- TiZrN<sub>2</sub> (space group P-6m2, No. 187): DFT (r2SCAN) mean density of states in a window of roughly ±0.2 eV centred on E<sub>F</sub> 0.277 states/eV per atom, polarization-averaged intraband plasma energy 4.369 eV, intraband plasma energy for polarisation parallel to the basal plane 3.388 eV, Drude plasma frequency for light polarized along c 5.857 eV, product of resistivity and electron mean free path, averaged over directions 14.61 10⁻¹⁶ Ω m², ρλ perpendicular to the c-axis 24.27 10⁻¹⁶ Ω m²
- fcc platinum: WC mean density of states in a window of roughly ±0.2 eV centred on E<sub>F</sub> 1.828 states/eV per atom, mean Fermi velocity ⟨v<sub>F</sub>⟩ 4.325 10⁵ m/s, polarization-averaged intraband plasma energy 8.700 eV, product of resistivity and electron mean free path, averaged over directions 3.497 10⁻¹⁶ Ω m² [experiment: plasma energy 5.15 eV (fcc, optical)]
- TaVN<sub>2</sub> (space group Pmm2, No. 25), on the lattice of TaNbN2: DFT-LDA mean density of states in a window of roughly ±0.2 eV centred on E<sub>F</sub> 0.105 states/eV per atom
- antiperovskite Sc<sub>3</sub>InN (space group Pm-3m, No. 221): revPBE mean density of states in a window of roughly ±0.2 eV centred on E<sub>F</sub> 0.470 states/eV per atom
- fluorite-type PtIn<sub>2</sub>: DFT (PBE) mean density of states in a window of roughly ±0.2 eV centred on E<sub>F</sub> 0.378 states/eV per atom, mean Fermi velocity ⟨v<sub>F</sub>⟩ 11.36 10⁵ m/s
- CaRh2P2 (space group I4/mmm): WC mean density of states in a window of roughly ±0.2 eV centred on E<sub>F</sub> 0.568 states/eV per atom
- NaCl-type cadmium selenide: AM05 mean density of states in a window of roughly ±0.2 eV centred on E<sub>F</sub> 0.339 states/eV per atom, mean Fermi velocity ⟨v<sub>F</sub>⟩ 3.902 10⁵ m/s
- alpha-tungsten, -3% biaxial strain in the (001) plane, other dimensions held: DFT (PBE) mean density of states in a window of roughly ±0.2 eV centred on E<sub>F</sub> 0.450 states/eV per atom, mean Fermi velocity ⟨v<sub>F</sub>⟩ 8.554 10⁵ m/s, strain energy 73.41 meV atom⁻¹, direction-averaged in-plane stress σ<sub>ip</sub> (positive for tension) -25.16 GPa, polarization-averaged intraband plasma energy 8.511 eV, intraband plasma energy for polarisation parallel to the basal plane 8.567 eV [experiment: unstrained W (Im-3m): plasma energy 7 eV (infrared surface-wave interferometry), plasma energy 6.41 eV (Drude fit by eye to infrared optical constants)]
- B2 RuGa (space group Pm-3m, No. 221), at 1.5 GPa: DFT (PBEsol) mean density of states in a window of roughly ±0.2 eV centred on E<sub>F</sub> 0.879 states/eV per atom, mean Fermi velocity ⟨v<sub>F</sub>⟩ 4.859 10⁵ m/s, polarization-averaged intraband plasma energy 7.571 eV, product of resistivity and electron mean free path, averaged over directions 5.685 10⁻¹⁶ Ω m²
- NaSnSi (space group P4/nmm, No. 129): DFT-LDA mean density of states in a window of roughly ±0.2 eV centred on E<sub>F</sub> 0.300 states/eV per atom
- Mo<sub>3</sub>Ni (space group Pm-3m, No. 221): DFT (PBEsol) mean density of states in a window of roughly ±0.2 eV centred on E<sub>F</sub> 0.809 states/eV per atom, mean Fermi velocity ⟨v<sub>F</sub>⟩ 5.234 10⁵ m/s, G<sub>Hill</sub> 89.14 GPa, polycrystalline Young's modulus (Hill) 240.3 GPa, single-crystal elastic constant C11 319.0 GPa, single-crystal elastic constant C12 236.0 GPa
- rock-salt hafnium carbide, +0.5% biaxial strain in the (110) plane: DFT (PBEsol) mean density of states in a window of roughly ±0.2 eV centred on E<sub>F</sub> 0.145 states/eV per atom, polarization-averaged intraband plasma energy 3.541 eV, product of resistivity and electron mean free path, averaged over directions 27.04 10⁻¹⁶ Ω m², strain energy 1.050 meV atom⁻¹, direction-averaged in-plane stress σ<sub>ip</sub> (positive for tension) 2.747 GPa
- Mo2CGe (space group P-6m2): DFT (r2SCAN) mean density of states in a window of roughly ±0.2 eV centred on E<sub>F</sub> 0.370 states/eV per atom, mean Fermi velocity ⟨v<sub>F</sub>⟩ 4.629 10⁵ m/s, G<sub>Hill</sub> 151.3 GPa, polycrystalline Young's modulus (Hill) 379.2 GPa, single-crystal elastic constant C11 401.2 GPa, single-crystal elastic constant C12 160.2 GPa
- TiCu<sub>2</sub>Al (space group Fm-3m, No. 225): DFT (PBEsol) mean density of states in a window of roughly ±0.2 eV centred on E<sub>F</sub> 0.431 states/eV per atom, mean Fermi velocity ⟨v<sub>F</sub>⟩ 4.873 10⁵ m/s, G<sub>Hill</sub> 64.21 GPa, polycrystalline Young's modulus (Hill) 168.3 GPa, single-crystal elastic constant C11 186.5 GPa, single-crystal elastic constant C12 129.3 GPa
- TiWRuAl (space group F-43m, No. 216): DFT-LDA mean density of states in a window of roughly ±0.2 eV centred on E<sub>F</sub> 1.034 states/eV per atom, mean Fermi velocity ⟨v<sub>F</sub>⟩ 3.600 10⁵ m/s
- Li<sub>2</sub>CuSn (space group F-43m, No. 216): DFT (r2SCAN) mean density of states in a window of roughly ±0.2 eV centred on E<sub>F</sub> 0.252 states/eV per atom, mean Fermi velocity ⟨v<sub>F</sub>⟩ 10.22 10⁵ m/s
- Ta<sub>2</sub>NbN<sub>3</sub> (space group P-6m2, No. 187): DFT (PBEsol) mean density of states in a window of roughly ±0.2 eV centred on E<sub>F</sub> 0.060 states/eV per atom, G<sub>Hill</sub> 248.3 GPa, polycrystalline Young's modulus (Hill) 604.1 GPa, single-crystal elastic constant C11 652.1 GPa, single-crystal elastic constant C12 216.3 GPa, single-crystal elastic constant C13 156.1 GPa
- B2 rhodium aluminide, -1% uniaxial strain along [111]: DFT (r2SCAN) mean density of states in a window of roughly ±0.2 eV centred on E<sub>F</sub> 0.234 states/eV per atom, mean Fermi velocity ⟨v<sub>F</sub>⟩ 5.682 10⁵ m/s, polarization-averaged intraband plasma energy 4.985 eV, intraband plasma energy for polarisation parallel to the basal plane 4.992 eV, Drude plasma frequency for light polarized along c 4.971 eV, product of resistivity and electron mean free path, averaged over directions 17.23 10⁻¹⁶ Ω m²
- InAlP<sub>2</sub> (space group R-3m, No. 166), on the lattice of InGaP2: DFT (PBEsol) mean density of states in a window of roughly ±0.2 eV centred on E<sub>F</sub> 0.483 states/eV per atom, mean Fermi velocity ⟨v<sub>F</sub>⟩ 5.739 10⁵ m/s, polarization-averaged intraband plasma energy 5.467 eV, intraband plasma energy for polarisation parallel to the basal plane 5.109 eV, Drude plasma frequency for light polarized along c 6.120 eV, product of resistivity and electron mean free path, averaged over directions 11.84 10⁻¹⁶ Ω m²
- D022 TaNi<sub>3</sub>: DFT (PBEsol) mean density of states in a window of roughly ±0.2 eV centred on E<sub>F</sub> 0.371 states/eV per atom, mean Fermi velocity ⟨v<sub>F</sub>⟩ 4.418 10⁵ m/s, G<sub>Hill</sub> 104.9 GPa, polycrystalline Young's modulus (Hill) 275.4 GPa, single-crystal elastic constant C11 335.9 GPa, single-crystal elastic constant C12 218.0 GPa
- beta-Sn (space group I41/amd): DFT (r2SCAN) mean density of states in a window of roughly ±0.2 eV centred on E<sub>F</sub> 0.447 states/eV per atom, mean Fermi velocity ⟨v<sub>F</sub>⟩ 13.27 10⁵ m/s, polarization-averaged intraband plasma energy 9.084 eV, intraband plasma energy for polarisation parallel to the basal plane 9.338 eV, Drude plasma frequency for light polarized along c 8.553 eV, product of resistivity and electron mean free path, averaged over directions 8.635 10⁻¹⁶ Ω m²
- AgBiTe<sub>2</sub> (silver bismuth telluride) (space group R-3m, No. 166): revTPSS mean density of states in a window of roughly ±0.2 eV centred on E<sub>F</sub> 0.148 states/eV per atom
- TaWN (space group P3m1, No. 156): WC mean density of states in a window of roughly ±0.2 eV centred on E<sub>F</sub> 0.572 states/eV per atom, mean Fermi velocity ⟨v<sub>F</sub>⟩ 6.418 10⁵ m/s
- NbRuAl2 (space group I-4m2): DFT (PBEsol) mean density of states in a window of roughly ±0.2 eV centred on E<sub>F</sub> 0.538 states/eV per atom, mean Fermi velocity ⟨v<sub>F</sub>⟩ 3.694 10⁵ m/s, G<sub>Hill</sub> 55.44 GPa, polycrystalline Young's modulus (Hill) 150.9 GPa, single-crystal elastic constant C11 234.1 GPa, single-crystal elastic constant C12 154.1 GPa